Simulation summary

With DFT (PBEsol), we obtain for neutral interstitial H (Hᵢ) in Mg₂ZnO₃ (P-3m1) (24 atoms/cell) (remark: doubtful) a net spin moment of the cell of 0.124 μB and a largest spin moment on one atom of 0.018 μB.
Calculations on a (110) film of Cs₂NaTiBr₆ (thickness ≈ 8 Å, I substituted for the outermost Br) with DFT (r2SCAN) yield a largest spin moment on one atom of 0.949 μB.
With DFT (r2SCAN), we obtain for a Zn-on-Al substitution (Zn(Al)) (site 2 of 2) in D022 VAl₃ (1 in every 27 substituted) a lattice constant a of 3.735 Å, a lattice constant c of 8.263 Å, a mean distance from the doped site to its 12 nearest neighbours of 2.727 Å and a change in volume per atom of -0.211 %.
With PET-OMat-S (machine-learned potential), we obtain for La substituting for Pu in PuH3 (P63/mmc) (1 in 6) a substitution energy of -0.4 eV.
With DFT (PBEsol), we obtain for the (0001) facet of Rh₂In₃ (P-3m1) (film 21.9 angstroms in thickness) a surface energy of 1.0 J/m².
With r²SCAN+SOC, we obtain for a Cu-on-Au substitution (Cu(Au)) in Zr₂PdAu (P4/mmm) (1 in every 8 substituted) a density of states within about 0.4 eV of the Fermi level of 0.966 states/eV per atom.
With hybrid DFT (HSE06), we obtain for a Sn-on-Pb substitution (Sn(Pb)) (site 2 of 4) in Mg₃Pb₄S₃Se₄ (R3m) (25% Sn doping) a theoretical widest gap near the Fermi level of 0.594 eV and a theoretical gap between filled and empty levels of 0.594 eV.
Calculations on Sn₂Ge₈S₂Te₇Se (Pm) with hybrid DFT (HSE06) (remark: doubtful: it includes the strain energy of another functional's geometry) yield an energy of mixing from SnGe4SSe4 and SnGe4STe4 in the R3m structure of 3.953 meV/atom.
Calculations on the (10-10) facet of Mg₃Ir₂PdIn₃ (P-62m) (film 6.6 angstroms in thickness) with r²SCAN+SOC yield a theoretical band gap of 0.0 eV.
With DFT (r2SCAN), we obtain for the (100) facet of BaMnFeAs₂ (I-4m2) (film 5.9 angstroms in thickness) (remark: doubtful) a density of states within about 0.2 eV of the Fermi level of 0.398 states/eV per atom and a spin polarisation near the Fermi level of 72.20 %.
With PET-OMat-S (machine-learned potential), we obtain for Hf2ZrTiTe8 (C2/m) (remark: doubtful: it includes the strain energy of another functional's geometry) a formation energy of -0.8 eV per atom.
Calculations on arsenopyrite-type IrN₂ with hybrid DFT (HSE06) (remark: doubtful: it includes the strain energy of another functional's geometry) yield a formation energy of 0.3 eV per atom.
With hybrid DFT (HSE06), we obtain for a neutral S-on-Se antisite (site 2 of 4) in Ge2SSe (Cm) (48-atom cell) a theoretical widest gap near the Fermi level of 0.470 eV and a theoretical gap between filled and empty levels of 0.470 eV. In experiments on undoped Ge2SSe (alloy, Pnma), the band gap is 1.38 eV (polarised absorption and photoreflectance).
With r²SCAN+D3(BJ), we obtain for a sheet of InGeTe (R-3m) (layer number N = 1) an ionization potential of 5.3 eV.
With DFT (r2SCAN), we obtain for La4Pt2Pd2As3P (Imm2) a mean distance from As to its 3 nearest neighbours of 2.535 Å.
Calculations on Hg8STe7 (Fmm2) with B3LYP yield a theoretical widest gap near the Fermi level of 0.544 eV and a theoretical gap between filled and empty levels of 0.544 eV.
Calculations on the (11-20) surface of HfZrSbAs (P-6m2) (3.9 Å film) with DFT (r2SCAN) yield a density of states within about 0.2 eV of the Fermi level of 0.538 states/eV per atom.
With DFT (PBEsol), we obtain for a neutral Mo vacancy (V(Mo)) in MgZnMo₂N₄ (P-3m1) (relative to the pure elements, supercell of 32 atoms) a formation energy of 6.9 eV.
With hybrid DFT (HSE06), we obtain for the (10-11) facet of In₆Al₇ (R-3m) (film 4.8 angstroms in thickness) (remark: doubtful: it includes the strain energy of another functional's geometry) a surface energy of 0.6 J/m².
With hybrid DFT (HSE06), we obtain for a Bi-on-Pb substitution (Bi(Pb)) in MgPbF₆ (R-3) (1 in every 4 substituted) a theoretical widest gap near the Fermi level of 4.034 eV, a theoretical gap between filled and empty levels of 1.447 eV, a net spin moment of the cell of 1 μB and a largest spin moment on one atom of 0.207 μB.
Calculations on a (11-20) film of SrAgCu (thickness ≈ 11 Å, Au substituted for the outermost Ag) with DFT (LDA) (remark: doubtful) yield a density of states within about 0.2 eV of the Fermi level of 0.408 states/eV per atom.
Calculations on the (100) facet of SiSn (Pmna) (film thickness: 6.3 Å, termination: H) with DFT (LDA) yield an electron affinity of 3.6 eV.
With DFT (r2SCAN), we obtain for a sheet of ZrSn₂Se₆ an electron affinity of 5.8 eV.
Calculations on Ca4Cu (P-421c) with DFT (LDA) yield a density of states within about 0.4 eV of the Fermi level of 0.965 states/eV per atom.
With DFT (PBEsol), we obtain for a Sc-on-In substitution (Sc(In)) in orthorhombic InS (Pnnm) (1 in every 16 substituted) a substitution energy of -2.2 eV.
Calculations on S substituting for Se (5-fold site) in SrLuCuSe3 (Cmcm) (1 in 18) with DFT (r2SCAN) yield a theoretical widest gap near the Fermi level of 1.377 eV and a theoretical gap between filled and empty levels of 1.377 eV.
With hybrid DFT (HSE06), we obtain for a (10-10) film of Zr3C2N (about 8 Å thick ({211} on the underlying cubic axes), with Si for the outermost C) a density of states within about 0.2 eV of the Fermi level of 0.447 states/eV per atom.
Calculations on Y₃LuSc₄In₄O₂ (Amm2) with SevenNet-0 (machine-learned potential) yield a shear modulus (Hill average) of 18.71 GPa, a Young's modulus (Hill average) of 51.79 GPa, a highest zone-centre vibration of the computed cell of 326.7 cm⁻¹, an energy of mixing from Y2Sc2In2O and Lu2Sc2In2O in the I4/mmm structure of -4.009 meV/atom, a Poisson's ratio (Hill average) of 0.384 and a longitudinal speed of sound in a polycrystal of 4.144 km/s.
Calculations on BaFeN₃ (C2/m) with DFT (PBEsol) yield a net magnetic moment of 0.0 μB per atom.
Calculations on AlInGa₄SeS₅ (Cm) with rev-vdW-DF2 yield a formation energy of -0.7 eV per atom.
With HSE03, we obtain for VSn4Se10 (C2/m) a theoretical band gap of 0.0 eV.
Calculations on the (001) surface of cotunnite-type MnF2 (Pnma) (13.7 Å film) with hybrid DFT (HSE06) (remark: not the ground state; doubtful: the cells may differ in a second way, such as a distortion that only some of them made, so their differences needn't come from the stated change) yield a theoretical band gap of 4.3 eV. As measured, bulk MnF2 (rutile, P42/mnm) has a band gap of 9.0 eV.